Calculations on MnCrF₅ (C2/c, no. 15) with PBE+U yield a volume per atom of 13.7 Å3/atom. Experiment gives MnCrF5 (C2/c) a volume of 12.86 Å³/atom (diffraction).
Calculations on hexagonal zinc monoselenide with PBE+D3(BJ) yield a volume per atom of 22.6 Å3/atom. When it is measured, the volume is 22.39 Å³/atom (diffraction).
With MACE-MPA-0 (machine-learned potential), we obtain for VBC (P6̄m2, no. 187) (ε_biax = +2.4% in the (112̄0) plane) a volume per atom of 7.7 Å3/atom.
With SevenNet-l3i5 (machine-learned potential), we obtain for CaRuO2Te (P4/mmm) a volume per atom of 18.3 Å3/atom.
Calculations on hexagonal barium titanium trisulfide (P6₃/mmc, no. 194) (uniaxial [11̄00] strain of -1%) with SevenNet-0+D3(BJ) (machine-learned potential) yield a volume per atom of 22.2 Å3/atom. Experiment gives unstrained BaTiS3 (P63/mmc) a volume of 22.92 Å³/atom (diffraction).
Calculations on BaCaZr₂O₆ (Amm2, no. 38) with rigid-ion Morse (force field) yield a volume per atom of 14.4 Å3/atom.
Calculations on Zn4GeSiO8 (I-4) with rigid-ion Morse (force field) yield a volume per atom of 11.7 Å3/atom.
With PBEsol, we obtain for AuAg₂Sn (P6̄m2, no. 187) a volume per atom of 18.8 Å3/atom.
With PET-OMAD-S (machine-learned potential), we obtain for Ti2TaNbSi2Ge2 (Pmm2) (+1% biaxial strain in the (010) plane) a volume per atom of 15.6 Å3/atom.
With PET-OMat-S (machine-learned potential), we obtain for PtCo2NiB4 (Pm) a volume per atom of 8.6 Å3/atom.
Calculations on YSc₃In₂N₆ (Cm, no. 8) (uniaxial [100] strain of -2.25%) with MACE-MPA-0 (machine-learned potential) yield a volume per atom of 12.3 Å3/atom.
Calculations on α-pentatantalum trisilicide (I4/mcm, no. 140) (ε_biax = +1% in the (110) plane) with PBEsol yield a volume per atom of 15.9 Å3/atom. Experiment gives unstrained Ta5Si3 (I4/mcm) a volume of 15.76 Å³/atom (diffraction).